crystal & space group & system & measured & method & remark & result \\
\hline
La2O3 & P-3m1 & on the lattice of Y2O3 & - & PBEsol & without LO-TO splitting & maximum zone-center phonon frequency (no LO-TO splitting) 521 1/cm \\
PbSnSbBi & R3m & - & - & PBE & - & DOS within ~0.2 eV of E_F 0.518 states/eV per atom; avg. Fermi velocity v_F 6.529 10⁵ m/s \\
quartz (SiO2) & P3221 & -0.5% biaxial strain in the (0001) plane & unstrained SiO2 (P3221): volume = 12.56 Å³/atom (diffraction) & PET-OMAD-S+D3(BJ) (machine-learned potential) & - & mean atomic volume 12 Å³/atom \\
LuTlPI & R3m & - & - & PBE+D3(BJ) & - & mean atomic volume 30 Å³/atom \\
Pb2TiSiO6 & Fm-3m & - & - & r²SCAN & - & hole conductivity effective mass (directional harmonic mean) 0.459 m_e \\
Ga2Al2N3Sb & Pm & - & - & r²SCAN & - & minimum first-shell distance around N 1.819 angstrom; longest N–X distance (X = first-shell neighbor) 1.963 angstrom \\
Al2AsP & P-4m2 & -3% uniaxial strain along [001] & - & PET-OMAD-S (machine-learned potential) & - & mean atomic volume 21 Å³/atom \\
Mo2S3Se & P3m1 & +1.5% uniaxial strain along [1-100] & Mo2S3Se (alloy, P63/mmc): optical gap = 1.79 eV (1 layer, photoluminescence) & HSEsol & - & calculated bandgap energy 1.2 eV \\